Calculated properties

Formula, Space group, Method, Remark, Highest Γ-point phonon frequency [cm^-1], experimental value
K2TeS2, Imm2, r²SCAN+rVV10, without LO-TO splitting, 289, -
LuIn₄P₅S₂₀, C2, r²SCAN+rVV10, without LO-TO splitting, 598, -
KInO2, R-3m, DFT (r2SCAN), without LO-TO splitting, 488, -
Sr₃As₁₀P₄, P2₁/c, r²SCAN+rVV10, without LO-TO splitting, 362, -
NaPb₂SbTe₄, Cmmm, r²SCAN+rVV10, without LO-TO splitting, 141, -
ScCl₃, R3̄, r²SCAN+rVV10, without LO-TO splitting, 358, -
K₂CuTaO₄, P4/mmm, DFT (r2SCAN), without LO-TO splitting, 843, -
CaZr(BO₃)₂, R3̄, r²SCAN+rVV10, without LO-TO splitting, 1242, -
cubic Sc2O3, Ia-3, DFT (r2SCAN), without LO-TO splitting, 667, "highest zone-centre phonon 669 cm⁻¹ (powder, Raman)"
RbTa(AsO4)2, P-3m1, hybrid DFT (HSE06), without LO-TO splitting, 1089, -
filled β-cristobalite-type CsTaN₂, -, DFT (r2SCAN), without LO-TO splitting, 1123, -
TaNbO₅, Cm, r²SCAN+D4, without LO-TO splitting, 847, -
MgNiO₃, R3̄, DFT (r2SCAN), without LO-TO splitting, 692, -
Hf(CN₂)₂, C2/m, DFT (r2SCAN), without LO-TO splitting, 2118, -
NaBiW2O8, I-4, r²SCAN+rVV10, without LO-TO splitting, 919, "NaBiW2O8 (alloy, I41/a): highest zone-centre phonon 910 cm⁻¹ (Raman)"
MgAs₂P₂, P2₁/c, DFT (r2SCAN), without LO-TO splitting, 378, -
AgAsS2, Cmc21, r²SCAN+rVV10, without LO-TO splitting, 369, -
BeCN₂, Cmc2₁, hybrid DFT (HSE06), without LO-TO splitting, 1525, -
Ba₂AcN₂I, Pc, DFT (r2SCAN), without LO-TO splitting, 430, -
Ba₂CaF₆, Immm, DFT (r2SCAN), without LO-TO splitting, 335, -
LiAs₄O₆Br, C2/m, r²SCAN+rVV10, without LO-TO splitting, 801, -
Ruddlesden–Popper Li₂SrNb₂O₇, Cmcm, hybrid DFT (HSE06), without LO-TO splitting, 906, -
Rb₂Mo₃O₁₀, C2/c, DFT (r2SCAN), without LO-TO splitting, 985, -
Na₂LiSbS₄, I4̄2m, DFT (r2SCAN), without LO-TO splitting, 394, -